First-principles data

Calculations on GeSnN2 (R-3m) with SevenNet-l3i5 (machine-learned potential) yield a G_H of 57.52 GPa, a VRH-averaged elastic modulus E of 158.3 GPa, a stiffness matrix element C11 of 317.7 GPa, a stiffness matrix element C12 of 155.8 GPa, a stiffness matrix element C13 of 166.5 GPa and a stiffness matrix element C33 of 302.1 GPa.

With PBE+U, we obtain for CsVOF4 (cesium tetrafluorooxovanadate(V)) (Pnma, #62) a V/N of 18.9 A^3/atom. When it is measured, the volume is 17.43 Å³/atom (diffraction).

With GGA-PBE, we obtain for Ag3CuIn8 (C222) (-1.6% uniaxial strain along [100]) an electronic DOS in a window of about ±0.4 eV centered on the Fermi energy of 0.402 states/eV per atom and a uniaxial stress (tension positive) of -0.382 GPa.

With GGA-PBE, we obtain for TiNb3Co8 (P-4m2, #115) an electronic DOS in a window of about ±0.4 eV centered on the Fermi energy of 1.546 states/eV per atom, a spin polarization P close to the Fermi level of -11.09 % and a largest local spin magnetic moment μ_spin of 0.456 Bohr magnetons.